First-principles data

1. beta-MoSi2 (space group P6222): G₀W₀@r2SCAN (with r2SCAN's spin-orbit coupling added) calculated direct QP gap (G₀W₀+SOC) 0.75 eV, calculated difference between the direct and fundamental band gaps (G0W0+SOC) 0.54 eV
2. LiVCl$_{4}$ (space group C2/m, monoclinic): Boltzmann equation in r2SCAN+rVV10 (remark: without scattering by spins) highest-to-lowest directional ratio of lattice thermal conductivity κ$_{l}$ at room temperature obtained by solving the BTE with r2SCAN force constants 6.60, lowest directional κ$_{L}$ at room temperature (r2SCAN, phonon BTE) 0.91 W/m-K, direction-averaged lattice thermal conductivity κ$_{L}$ at room temperature from dispersion-corrected r2SCAN 3.05 W/m-K
3. HgSb$_{2}$ (space group P$\bar{3}$m1, trigonal): Eliashberg theory (on r2SCAN's linear response, with PBEsol's spin-orbit correction) ξ$_{clean}$ (r²SCAN, incl. spin-orbit coupling correction, if any) 273 nm, λ$_{ep}$⟨(ħω)²⟩ in r²SCAN, including any correction for spin–orbit coupling 58 meV², Allen-Dynes logarithmic average frequency ω$_{ln}$ (r2SCAN, any SOC correction included) 6.3 meV
4. Sr2PBr (space group R-3m): HSE06 calculated E$_{g}$^dir 2.36 eV
5. MgRhIn$_{4}$ (space group I4/mcm, tetragonal): r²SCAN formation energy -0.3 eV per atom
6. CoCu$_{3}$Al$_{6}$ (space group P3m1, trigonal): r²SCAN bulk modulus B 127 GPa
7. MgZnS$_{2}$ (space group P$\bar{4}$m2, tetragonal): ensemble Monte Carlo (on r2SCAN's valleys corrected by HSE06) mean electron velocity over the first 50 nm of travel (E = 100 kV/cm) 1.59 10⁷ cm/s, v$_{drift}$ (electrons, F = 100 kV/cm) 1.76 10⁷ cm/s
8. R-phase BiFeO$_{3}$: r2SCAN, with HSE06's ε∞ static relative permittivity 43 [observed: static permittivity 53 (rhombohedrally distorted perovskite, single crystal, 300 K, millimetre-wave transmission spectroscopy)]
9. LiTa$_{2}$Se$_{4}$ (space group P$\bar{3}$m1, trigonal): r2SCAN+rVV10 formation energy -1.1 eV per atom
10. Au$_{3}$TiTe$_{4}$ (space group P$\bar{4}$3m, cubic): r2SCAN+rVV10 atomic volume 29 Å³/atom
11. V$_{2}$PtC (space group P6$_{3}$/mmc, hexagonal): r²SCAN bulk modulus B 259 GPa
12. tetragonal WSi$_{2}$: r²SCAN reflectance difference between polarizations at 555 nm 8 points